Computed values

crystal, symmetry, method, average volume per atom [Å3/atom], measured
Hf₂NbIn, P4/mmm, r2SCAN+rVV10, 21, -
PdTeICl, P1̄, rev-vdW-DF2, 27, -
KNiIO₆ (potassium nickel(IV) periodate), P312, r2SCAN+U, 14, -
BaMgBi₂, I4/mmm, r2SCAN+rVV10, 34, -
Ni₂AuTeO₆, P1, r2SCAN+U, 12, -
half-Heusler TiPtSn, F4̄3m, r²SCAN, 20, volume 19.48 Å³/atom (diffraction)
BaMg₂UN₄, Fmm2, r²SCAN, 15, -
Ca2NiSi, Pnma, r²SCAN, 23, -
MoSi, P2₁3, r²SCAN, 14, -
Zr₂Fe₃Ni₄, C2/m, r2SCAN+rVV10, 13, -
Ba₆PtAu, P3̄1c, r²SCAN, 52, -
In₄SbTe₃, I4/mmm, r2SCAN+rVV10, 29, -
Zr₃Zn₃O, Fd3̄m, GGA-PBEsol, 15, -
Li2Ba3Pb5, Immm, r²SCAN, 34, -
Y₁₀Ga₃Te₃, P6̄2m, r2SCAN+rVV10, 26, -
K₂TiHF₇, P2₁/m, r2SCAN+U+rVV10, 14, -